DFT results

When SrCa3S4 in P4/mmm is calculated with PBEsol on HSE06 bands + SOC, the isotropically averaged electron mobility μ_e at room temperature is 61.89 cm² V⁻¹ s⁻¹, the μ_n (⊥ c, T = 300 K) is 64.06 cm² V⁻¹ s⁻¹ and the c-axis component of the electron mobility tensor at room temperature is 57.55 cm² V⁻¹ s⁻¹.
We ran HLE17 on Al3 Pt1 Ti1 W1 in Amm2, orthorhombic (uniaxial [010] strain of -3%) and found that its N(E) within ~0.2 eV of E_F is 0.386 states/eV per atom.
We ran rVV10 on Ge3 S1 Te5 in P3m1, trigonal and found that its calculated density is 5.858 g/cm^3, its average distance from each atom to its closest neighbor is 2.924 Å, its a-axis length is 4.200 Å, its c-axis lattice parameter is 16.48 Å and its mean first-shell distance ⟨R⟩ for the Ge site is 2.948 Å.
When Pb5 Pt6 Sn1 in R32, rhombohedral ((0001) in-plane biaxial strain of -2.25%) is calculated with PET-MAD-S 1.6 (machine-learned potential) (remark: without LO-TO splitting), the ω_max(Γ) is 169 cm-1.
We ran HSEsol+SOC on Ba1 La1 P2 Pd2 in P-3m1, trigonal (under 6 GPa) and found that its calculated band gap is 0.0 eV.
When S2 Sn1 Zn1 in R3m, rhombohedral ((0001) in-plane biaxial strain of +1.5%) is calculated with r²SCAN+rVV10, the energy difference ΔE with respect to the unstrained lattice is 3.894 meV atom⁻¹ and the mean in-plane stress (negative in compression) is 1.721 GPa.
We ran PBEsol on Ag1 O4 V1 Zn1 in I-4, tetragonal ((100) in-plane biaxial strain of -0.8%) and found that its energy difference ΔE with respect to the unstrained lattice is 0.420 meV atom⁻¹ and its mean in-plane stress (negative in compression) is -0.563 GPa.
When ordered TaSnS3.5Se0.5 in P3m1, trigonal (uniaxial [11-20] strain of +0.75%) is calculated with r²SCAN+SOC, the N(E) within ~0.4 eV of E_F is 0.308 states/eV per atom.
We ran PBEsol on Ag1 S4 Sr2 Y1 in P2/m, monoclinic (lattice fixed to that of Sr2YAgSe4) (remark: without LO-TO splitting) and found that its ω_max(Γ) is 247 cm-1.
We ran HSE06 on MgHg3S4 in I-42m and found that its min. optical phonon freq. at Γ (imag. as negative) is 32.08 cm-1.
We ran PET-OMAD-S (machine-learned potential) on ordered AlP0.25As0.75 in R3m, rhombohedral and found that its V/N is 22 Å³/atom.
We ran PET-MAD-S 1.6+D3(BJ) (machine-learned potential) on Ba4Ge3O10 in I4/mmm (-0.75% uniaxial strain along [110]) and found that its energy difference ΔE with respect to the unstrained lattice is 0.650 meV atom⁻¹ and its uniaxial stress σ (positive in tension) is -2.105 GPa.
When Pt in P63/mmc, hexagonal is calculated with PET-OMAD-S (machine-learned potential), the total energy with respect to the face-centered cubic phase is 32.38 meV atom⁻¹.
We ran LDA+U on PbMnBr2I2 in C2/m and found that its magnetic moment per atom is 0.8 μB per atom.
When ordered CoIrSb2Te0.5Se1.5 in P1, triclinic is calculated with r2SCAN (remark: doubtful), the electron effective mass is 0.50 mₑ.
We ran PBEsol on ordered Sn0.5Si0.5Pb3 in P3m1, trigonal and found that its N(E) within ~0.2 eV of E_F is 0.377 states/eV per atom.
When Zr2ZnGa in P4/mmm (on the lattice of Zr2ZnAl) is calculated with r2SCAN, the N(E) within ~0.2 eV of E_F is 0.729 states/eV per atom, the mean Fermi velocity ⟨v_F⟩ is 3.602 10⁵ m/s, the unscreened plasma energy averaged over polarisation directions is 4.236 eV, the intraband plasma frequency ω_p (E ∥ ab) is 4.866 eV, the unscreened plasma frequency along c is 2.542 eV and the product of resistivity and electron mean free path, averaged over directions is 12.07 10⁻¹⁶ Ω m².
We ran AM05 on Al2 Se2 Sr1 Te2 in Pnc2, orthorhombic and found that its calculated band gap is 2.1 eV.
When Ge2 Ta1 Ti1 in Pmmm, orthorhombic is calculated with PET-OMAD-S (machine-learned potential), the min. optical phonon freq. at Γ (imag. as negative) is 100.5 cm-1.
When Mg4Ta2O9 in P63/m is calculated with PBEsol (remark: without LO-TO splitting), the ω_max(Γ) is 824 cm-1. In experiments on Mg4Ta2O9 (P-3c1), the highest zone-centre phonon is 823 cm⁻¹ (powder, 84 K, Raman scattering).
When Mo2 Nb4 Ru3 in P-3m1, trigonal is calculated with PBEsol (remark: doubtful: the average over energy may be far from the value at the Fermi level itself, and can even change the other way), the N(E) within ~0.2 eV of E_F is 0.978 states/eV per atom.
When La2 O1 Y2 in P4/mmm, tetragonal is calculated with LDA (VWN) (remark: doubtful: it includes the strain energy of another functional's geometry), the mixing energy relative to La4O and Y4O in the Pm-3m structure is -19.38 meV atom⁻¹.
We ran vdW-DF on Al1 Mn1 Ru1 in P4/nmm, tetragonal (lattice fixed to that of MnFeAl) and found that its N(E) within ~0.2 eV of E_F is 0.969 states/eV per atom.
When As1 Be1 Li1 in P4/nmm, tetragonal ((100) in-plane biaxial strain of -1.5%) is calculated with PET-OMat-S (machine-learned potential), the V/N is 14 Å³/atom. When unstrained As1 Be1 Li1 (P4/nmm) is measured, the volume is 14.57 Å³/atom (diffraction).